| Compound | Space group | System | observed | Functional | Remark | Result |
|---|---|---|---|---|---|---|
| FeCoB(010) | Pbcm | 5.0 Å thick layer | - | PBE | - | electron work function 3.8 eV |
| AgBiOCl₂ | Cmcm | two-dimensional (2D) nanosheet, 2 ML | - | r2SCAN+rVV10 | doubtful: the cells may differ in a second way, such as a distortion that only some of them made, so their differences needn't come from the stated change | IP 5.3 eV |
| WSiC₂ | R3m | Sb replacing Si (Sb(Si)), site fraction 1/7 | - | r²SCAN | - | density of states within about 0.4 eV of the Fermi energy 0.410 states/eV per atom |
| CuAu-ordered Ga₂AsSb | P4̄m2 | neutral As vacancy (V(As)), +2.4% biaxial strain in the (001) plane, 32-atom supercell | - | LDA | - | calculated energy of the lowest unoccupied state relative to the highest occupied state 0.000 eV |
| LiSc₂Pt(110) | Fm3̄m | 4.6 Å thick layer | - | r²SCAN | - | density of states within about 0.2 eV of the Fermi energy 1.284 states/eV per atom |
| TaMoN₂ | P3m1 | - | - | PW91 | - | density of states within about 0.4 eV of the Fermi energy 0.323 states/eV per atom |
| α-quartz SiO₂ | P3₂21 | - | SiO2 (P42/mnm): optical gap = 8.75 eV (single crystal, 290 K, optical absorption threshold) | LDA | - | calculated direct band gap 5.854 eV |
| Li₅Sn₂ | R3̄m | - | a = 4.74, c = 19.83 Å (single crystal, X-ray diffraction), density = 3.5 g/cm³ (rhombohedral, directly measured density) | PBE | - | unit cell dimension a 4.710 Å; cell parameter along the c axis 19.75 Å; crystal density 3.572 g/cm3; average nearest-neighbor distance ⟨d_NN⟩ 2.783 Å; shortest interatomic distance 2.767 Å |